compound	space group	case	theory	remark	result	measured
ZrTi2NbSi8	Pmm2	-	WC	-	near-Fermi-level density of states (DOS, window half-width ≈ 0.4 eV) 0.362 states/eV per atom	-
Mg2Cu2SiGeO8	Imm2	(100) biaxial strain, ε = +2.4%	PBEsol	-	near-Fermi-level density of states (DOS, window half-width ≈ 0.4 eV) 0.323 states/eV per atom; DOS spin polarization near EF -73.23 %; highest spin moment of any atom 0.584 μB; mean in-plane stress (negative in compression) 7.384 GPa	-
In2GaN2Sb	P3m1	-	PBEsol	-	near-Fermi-level density of states (DOS, window half-width ≈ 0.4 eV) 0.228 states/eV per atom	-
dicobalt silicide (Co2Si)	Fm-3m	FM	LDA	doubtful	near-Fermi-level density of states (DOS, window half-width ≈ 0.4 eV) 1.279 states/eV per atom; DOS spin polarization near EF -22.17 %	-
MoGeSi	P4mm	-	LDA	-	near-Fermi-level density of states (DOS, window half-width ≈ 0.4 eV) 0.172 states/eV per atom	-
RuCoNi2Si8	P4mm	(100) biaxial strain, ε = -3%	LDA	-	near-Fermi-level density of states (DOS, window half-width ≈ 0.4 eV) 0.288 states/eV per atom	-
WMoN2	P63/mmc	-	r2SCAN	-	near-Fermi-level density of states (DOS, window half-width ≈ 0.4 eV) 0.349 states/eV per atom	-
Nb3Ru8Al	R3m	-	r2SCAN	-	near-Fermi-level density of states (DOS, window half-width ≈ 0.4 eV) 1.073 states/eV per atom	-
Zr3CN2	C2/m	-	PBE	-	near-Fermi-level density of states (DOS, window half-width ≈ 0.4 eV) 0.293 states/eV per atom	-
Pd3Ni4	R-3m	non-spin-polarized	r2SCAN	doubtful	near-Fermi-level density of states (DOS, window half-width ≈ 0.4 eV) 1.844 states/eV per atom	-
HfV3O8	C2/m	-	LDA	-	near-Fermi-level density of states (DOS, window half-width ≈ 0.4 eV) 0.581 states/eV per atom; DOS spin polarization near EF 78.53 %; highest spin moment of any atom 0.897 μB	-
Co2NiSi6	C2/m	chemically ordered, C2/m	vdW-DF-cx	-	near-Fermi-level density of states (DOS, window half-width ≈ 0.4 eV) 0.234 states/eV per atom	-
Nb8C5N	Cmmm	-0.5% biaxial strain in the (010) plane	LDA	-	near-Fermi-level density of states (DOS, window half-width ≈ 0.4 eV) 0.417 states/eV per atom; strain energy per atom 1.398 meV/atom; mean in-plane stress (negative in compression) -3.285 GPa	-
TiTaNbC3	P-3m1	P-3m1 order with 0% unlike pairs	rev-vdW-DF2	-	near-Fermi-level density of states (DOS, window half-width ≈ 0.4 eV) 0.318 states/eV per atom; configurational energy relative to the ordered P-3m1 structure containing 33% unlike pairs 10.85 meV/atom	-
Ba3ReH7	P63/mmc	with the lattice vectors of Ca3ReH7	PBEsol	-	near-Fermi-level density of states (DOS, window half-width ≈ 0.4 eV) 0.242 states/eV per atom	-
Ta6WC7	C2/m	-	SCAN	-	near-Fermi-level density of states (DOS, window half-width ≈ 0.4 eV) 0.334 states/eV per atom	-
HfZr2Ni3	Amm2	ε_[100] = +3.6%, uniaxial	BLYP	-	near-Fermi-level density of states (DOS, window half-width ≈ 0.4 eV) 0.822 states/eV per atom	-
Hf3Nb2O10	I4/mmm	(001) biaxial strain, ε = -2.4%	r2SCAN+rVV10	doubtful: the average over energy may be far from the value at the Fermi level itself, and can even change the other way	near-Fermi-level density of states (DOS, window half-width ≈ 0.4 eV) 0.536 states/eV per atom	-
δ-dinickel silicide	-	ε_[100] = +1%, uniaxial	r2SCAN	-	near-Fermi-level density of states (DOS, window half-width ≈ 0.4 eV) 0.393 states/eV per atom	-
HfTi2V3N6	C2/m	ε_[001] = +2%, uniaxial	LDA	-	near-Fermi-level density of states (DOS, window half-width ≈ 0.4 eV) 0.567 states/eV per atom	-
Mn3SnN	P-4m2	-	PBE	-	near-Fermi-level density of states (DOS, window half-width ≈ 0.4 eV) 0.889 states/eV per atom; highest spin moment of any atom 2.183 μB	Mn3SnN (Pm-3m): ordered moment = 2.5 μB (powder, for Mn, 250 K, neutron diffraction)
PbInO3	Pm-3m	-	PBEsol	doubtful	near-Fermi-level density of states (DOS, window half-width ≈ 0.4 eV) 0.723 states/eV per atom	-
Si5C7	Amm2	at 1.5 GPa	SCAN	-	near-Fermi-level density of states (DOS, window half-width ≈ 0.4 eV) 0.231 states/eV per atom	-
manganese disulfide (MnS2)	Pa-3	-	PBE	-	near-Fermi-level density of states (DOS, window half-width ≈ 0.4 eV) 0.534 states/eV per atom; DOS spin polarization near EF -94.39 %; highest spin moment of any atom 1.073 μB	MnS2 (pyrite, Pa-3): ordered moment = 5 μB (for Mn)